First-principles data

Q: What does PET-OMat-S (machine-learned potential) give for Al2IrCo (No. 123)?
A: The volume is 12.7 Å³/atom.

Q: What does GFN1-xTB (tight binding) give for MoSeS (No. 164) (+2.4% biaxial strain in the (0001) plane) (remark: doubtful: it relaxed to a cell whose proportions differ from the given one's by over 8%)?
A: The volume is 19.9 Å³/atom.

Q: What does EAM (force field) give for Au3Pd2Cu2Al2 (P3m1)?
A: The volume is 15.6 Å³/atom.

In experiments on Ti3La4O12 (R-3), the volume is 12.33 Å³/atom (diffraction).
Q: What does MACE-MPA-0 (machine-learned potential) give for Ti3La4O12 (No. 148)?
A: The volume is 12.5 Å³/atom.

Q: What does SevenNet-l3i5 (machine-learned potential) give for ordered Mg0.5Cd0.25Zn0.25O (No. 99)?
A: The volume is 11.1 Å³/atom.

Task: estimate the GFN1-xTB (tight binding) result for ordered Si0.25Ge0.75 (No. 187) (+1% uniaxial strain along [1-100]).
Answer: volume 23.8 Å³/atom

Task: estimate the MACE-MPA-0 (machine-learned potential) result for ordered Na1.5Li0.5ZnS2 (No. 44) (+0.8% uniaxial strain along [100]).
Answer: volume 21.3 Å³/atom

Q: What does SCAN give for ordered Mg2Ge0.5Si0.5O4 (No. 216)?
A: The volume is 9.6 Å³/atom.

Q: What does MACE-MPA-0 (machine-learned potential) give for MoTa (No. 65)?
A: The volume is 16.8 Å³/atom.

In experiments on unstrained InAs (F-43m), the volume is 27.79 Å³/atom (diffraction).
Task: estimate the GFN1-xTB (tight binding) result for InAs (-0.75% uniaxial strain along [111]).
Answer: volume 28.1 Å³/atom

In the lab, unstrained GaCuO2 (R-3m) shows a volume of 11.32 Å³/atom (diffraction).
Task: estimate the PBEsol result for GaCuO2 (No. 160) (+3% biaxial strain in the (0001) plane).
Answer: volume 12.2 Å³/atom

Task: estimate the PET-OMAD-S (machine-learned potential) result for ordered Ga0.5Al0.5P (No. 160).
Answer: volume 20.3 Å³/atom

Task: estimate the PBEsol result for Sn2NiPdCu4 (No. 25) (-3% biaxial strain in the (001) plane).
Answer: volume 13.6 Å³/atom

Q: What does MACE-MPA-0 (machine-learned potential) give for MnCoB2 (Pmn21)?
A: The volume is 7.7 Å³/atom.

Task: estimate the r2SCAN result for Al10WNb (No. 148) (-1% uniaxial strain along [0001]).
Answer: volume 15.4 Å³/atom

Q: What does PET-OMat-S (machine-learned potential) give for ZrSi4C5 (No. 160)?
A: The volume is 11.6 Å³/atom.

Measurements on unstrained AgNO2 (Imm2) find a volume of 14.10 Å³/atom (diffraction).
Task: estimate the r2SCAN+D3(BJ) result for AgNO2 (No. 44) (-1.2% uniaxial strain along [100]).
Answer: volume 12.9 Å³/atom

When TaC (Fm-3m) is measured, the volume is 11.04 Å³/atom (diffraction).
Task: estimate the PBEsol result for TaC (No. 216).
Answer: volume 13.7 Å³/atom

Q: What does PBEsol give for Al5GaP3As3 (No. 156)?
A: The volume is 21.6 Å³/atom.

Task: estimate the MACE-MPA-0 (machine-learned potential) result for ordered CsCl0.6Br0.4 (No. 65) (+2% uniaxial strain along [010]).
Answer: volume 39.4 Å³/atom

Q: What does CHGNet 0.3.0 (machine-learned potential) give for In4La3Ge (No. 140)?
A: The volume is 28.7 Å³/atom.

Q: What does r2SCAN give for VCu3Se2S2 (No. 35) (-2.4% biaxial strain in the (010) plane)?
A: The volume is 19.9 Å³/atom.

Q: What does MACE-MPA-0 (machine-learned potential) give for NiPt7 (No. 10) (-1% biaxial strain in the (001) plane)?
A: The volume is 15.1 Å³/atom.

In the lab, MnAuSb (F-43m) shows a volume of 21.58 Å³/atom (diffraction).
Task: estimate the PET-OMat-S (machine-learned potential) result for MnAuSb (No. 119).
Answer: volume 22.5 Å³/atom